Simulation summary

CsBrI6 in R-3m by HSE06 -> theoretical smallest direct gap 1.908 eV, median energy of the optical transitions 3.877 eV
Nb2PtLi3 in Pmm2 by PET-OMat-S (machine-learned potential) (remark: doubtful: it relaxed to a cell whose proportions differ from the given one's by over 8%) -> bulk modulus 67 GPa
NbRh2Zn in I4/mmm, shear strain of +5.4% between the [001] and [110] directions by PET-OMat-S (machine-learned potential) -> energy relative to the unstrained cell 12.73 meV/atom, shear stress 5.057 GPa
Cu2InGaS4 in I-42m, at 6 GPa by mBJ -> electron effective mass 0.24 m_e
Sc6AlSn in P4/mmm, shear strain of +4.5% between the [001] and [100] directions by LDA -> theoretical band gap 0.0 eV
In3Se in I4/mmm by PBEsol+SOC -> density of states within about 0.2 eV of the Fermi level 0.342 states/eV per atom
Mn6Te5S in R3, +0.8% uniaxial strain along [11-20] by r2SCAN -> theoretical smallest direct gap 1.104 eV
K5HF4 in R-3m by PET-MAD-S 1.6 (machine-learned potential) -> elastic constant C44 22.82 GPa, Poisson's ratio (Hill average) 0.235, longitudinal speed of sound in a polycrystal 4.815 km/s, transverse speed of sound in a polycrystal 2.835 km/s, elastic Debye temperature 348.3 K
C5H4N2O3Se2 in P-1, pressurized to 1.5 GPa by revPBE0 -> theoretical smallest direct gap 3.912 eV
WNb2Pt in Amm2 by HSE03 -> density of states within about 0.2 eV of the Fermi level 0.809 states/eV per atom
KMgBiI6 in P312 by PBEsol -> elastic constant C33 9.60 GPa, elastic constant C44 4.58 GPa, Poisson's ratio (Hill average) 0.323, longitudinal speed of sound in a polycrystal 1.953 km/s, transverse speed of sound in a polycrystal 1.000 km/s, elastic Debye temperature 95.19 K
WP in I41md by MS1 -> density of states within about 0.2 eV of the Fermi level 0.516 states/eV per atom, mean Fermi velocity 4.972 10⁵ m/s, energy relative to the Pnma structure 39.93 meV/atom
Ru4Au5 in I4/mmm by PBEsol -> elastic constant C33 336.1 GPa, elastic constant C44 105.7 GPa, Poisson's ratio (Hill average) 0.344, longitudinal speed of sound in a polycrystal 4.419 km/s, transverse speed of sound in a polycrystal 2.156 km/s, elastic Debye temperature 289.7 K
Na2FeC5N6H4O3 in Pnnm, -3% biaxial (001) strain at constant perpendicular cell length by HSE06 -> theoretical smallest direct gap 4.029 eV, hole mass (harmonic mean over directions) 3.968 m_e [experimental value: unstrained Na2FeC5N6H4O3 (Pnnm): optical gap 2.45 eV (single crystal, along a, 100 K, polarized absorption)]
AlBN2 in P-4m2, biaxial ε∥ = +1.5%, (110) plane by PBEsol -> lowest optical phonon at the zone centre (negative if imaginary) 227.3 cm⁻¹, mean electronic relative permittivity 4.856, long-wavelength refractive index (mean over directions) 2.204
ordered NiGe0.5Si0.5 in P21 by vdW-DF3-opt1 -> density of states within about 0.2 eV of the Fermi level 0.381 states/eV per atom
Ag2PdO2 in Immm, +2% biaxial (010) strain at constant perpendicular cell length by LDA -> energy relative to the unstrained cell 8.106 meV/atom, mean in-plane stress, positive in tension 4.745 GPa
Hg4STe3 in P3m1 by Stillinger-Weber (force field) (remark: without LO-TO splitting) -> highest zone-center phonon 315 cm-1
H4CuO2Cl2 in Pmna, at 5 GPa by rev-vdW-DF2 -> largest spin moment on one atom 0.588 μB
Mg3Y2Lu2Co2 in Pm by PBEsol -> volume 22 Å³/atom
Au4Co3IrTe8 in R-3m by r2SCAN -> density of states within about 0.4 eV of the Fermi level 0.278 states/eV per atom
ZnO in R3m by r2SCAN -> theoretical smallest direct gap 1.165 eV [experimental value: ZnO (P63mc): band gap 3.37 eV (powder, 10 K, photoluminescence)]
HfCSi2O8 in P3 by MACE-MPA-0 (machine-learned potential) (remark: without LO-TO splitting) -> highest zone-center phonon 1215 cm-1
Rh2GeAs in Pmc21 by MACE-MPA-0 (machine-learned potential) -> volume 16 Å³/atom